DFT results

Formula	Symmetry	Case	Method	Remark	Result	experiment
A15 triniobium aluminide	No. 223	-	PET-OMat-S (machine-learned potential)	-	enthalpy of formation -0.18 eV atom⁻¹	formation enthalpy = -77 kJ/mol (powder, 298 K, Knudsen effusion vapour pressure)
Ba3V2O8	R-3m	-	rMGGAC	doubtful: the differences between the cells may be largely numerical noise or rounding	E_onset (α = 10 μm⁻¹) 4.750 eV; power reflection coefficient at 589 nm 12.16 %; index of refraction at 589 nm 2.071; index of refraction at 193 nm 1.990; k (193 nm) 0.928	-
rhombohedral ordered Ta0.2Nb0.8N	No. 166	at 6 gigapascals	rev-vdW-DF2	-	density of states within about 0.2 eV of the Fermi energy 0.461 states/eV per atom	-
bct indium	-	-	rVV10	-	volume per atom 28.3 Å3/atom	volume = 25.49 Å³/atom (diffraction)
Ta3FePt	Cmme	on the lattice of Ta3FeNi	r²SCAN	-	average nearest-neighbor distance 2.602 Å; average distance from the Pt site to its 9 nearest neighbors 2.714 Å	-
In6WO12	R-3	-1.5% biaxial strain in the (11-20) plane	PET-MAD-S 1.6 (machine-learned potential)	-	volume per atom 12.1 Å3/atom	unstrained In6WO12 (R-3): volume = 12.19 Å³/atom (diffraction)
tetragonal NbF5 (niobium pentafluoride)	No. 85	at 1.5 gigapascals	vdW-DF	doubtful	directionally averaged hole effective mass (harmonic mean) 8.486 mₑ	-
tetragonal Nb2Ru	No. 140	-	r²SCAN	-	computed bandgap energy 0.00 eV	-
VO2	Fmm2	-	LDA	doubtful: the cell isn't fully relaxed	net magnetic moment μ 0.14 μB/atom	-
hexagonal GaSiV2	No. 194	-	LDA	-	volume per atom 14.3 Å3/atom	-
antiperovskite GeOSr3	No. 62	under biaxial strain of +1.5% in the (001) plane	r²SCAN	-	volume per atom 26.4 Å3/atom	unstrained GeOSr3 (Pnma): volume = 25.73 Å³/atom (diffraction)
trigonal Co3CuInSb	No. 156	-	PBEsol	-	enthalpy of formation 0.09 eV atom⁻¹	-
orthorhombic GaOSc3	No. 47	-	r²SCAN	-	volume per atom 16.8 Å3/atom	-
monoclinic C7H3IN4	No. 4	at 1.5 gigapascals	HISS	-	computed smallest valence-to-conduction band gap at the same k-point 3.843 eV; directionally averaged hole effective mass (harmonic mean) 1.361 mₑ	-
monoclinic Ba3Bi2P4	No. 15	-	r²SCAN	-	density 5.350 g/cc; average nearest-neighbor distance 2.814 Å; lattice parameter a 14.07 Å; lattice constant b 12.44 Å; unit-cell edge length c 6.768 Å; conventional-cell β 90.63 deg	-
tetragonal ordered CsEuAs0.5Sb0.5	No. 99	-	r²SCAN	-	incompressibility 17 GPa	-
monoclinic Cl6InY	No. 15	-	rev-vdW-DF2	-	directionally averaged hole effective mass (harmonic mean) 1.502 mₑ	-
tetragonal Ca3In2O6	No. 139	-	MACE-MPA-0 (machine-learned potential)	-	enthalpy of formation -2.27 eV atom⁻¹	-
PtCo3Ni	R3m	-	PBEsol	-	density of states within about 0.2 eV of the Fermi energy 1.130 states/eV per atom; spin polarisation of the electronic states near the Fermi level -71.56 %; G_VRH 116.2 GPa; Hill-averaged Young's modulus 300.3 GPa; elastic stiffness constant C11 440.1 GPa; elastic stiffness constant C12 162.7 GPa	-
rhombohedral CaO6Y2Zr	No. 146	-	SCAN+rVV10	doubtful: it includes the strain energy of another functional's geometry	enthalpy of formation -3.82 eV atom⁻¹	-
tetragonal Ca2FeNi3P4	No. 115	-	PBEsol	not the ground state	net magnetic moment μ 0.15 μB/atom	-
orthorhombic Ga2Ni3Pd3	No. 47	-	LDA	-	density of states within about 0.2 eV of the Fermi energy 1.075 states/eV per atom; spin polarisation of the electronic states near the Fermi level -19.11 %; maximum local spin moment 0.238 μ_B	-
hexagonal CIn2Mo2	No. 194	under biaxial strain of +1% in the (0001) plane	r²SCAN	-	lattice strain perpendicular to the (0001) planes -0.571 %	-
tetragonal Nb5Te4	No. 87	+2% [001] uniaxial strain	PBEsol	-	computed bandgap energy 0.00 eV	-
tetragonal BaMoSe4	No. 88	-	r²SCAN	-	directionally averaged hole effective mass (harmonic mean) 1.006 mₑ	-
orthorhombic ordered W0.25Mo0.75S1.5Se0.5	No. 44	sheared by +3.6% between the [001] and [100] axes	HSE06	-	computed smallest valence-to-conduction band gap at the same k-point 1.480 eV	-
tetragonal Ru3Ti5	No. 123	-	HSE06	-	enthalpy of formation -0.75 eV atom⁻¹	-
orthorhombic C2HfN5Nb6	No. 44	at 12 gigapascals	PBEsol	-	volume per atom 10.4 Å3/atom	-
Sn3Ge	I-42d	-	SevenNet-0 (machine-learned potential)	-	volume per atom 26.5 Å3/atom	-
orthorhombic In2S (indium(I) sulfide)	No. 42	-	CHGNet 0.3.0 (machine-learned potential)	doubtful: it relaxed to a cell whose proportions differ from the given one's by over 8%	volume per atom 26.7 Å3/atom	-
tetragonal Bi2Cr2Ra	No. 139	under biaxial strain of +1% in the (110) plane	PBEsol	-	density of states within about 0.2 eV of the Fermi energy 0.625 states/eV per atom; maximum local spin moment 3.471 μ_B; E(ε) − E(0) 0.998 meV atom⁻¹; mean in-plane normal stress in the tension-positive convention 0.611 GPa	-
tetragonal Au5Co	No. 123	-	MACE-MPA-0 (machine-learned potential)	-	softest optical mode frequency at q = 0 (negative if unstable) 35.78 1/cm	-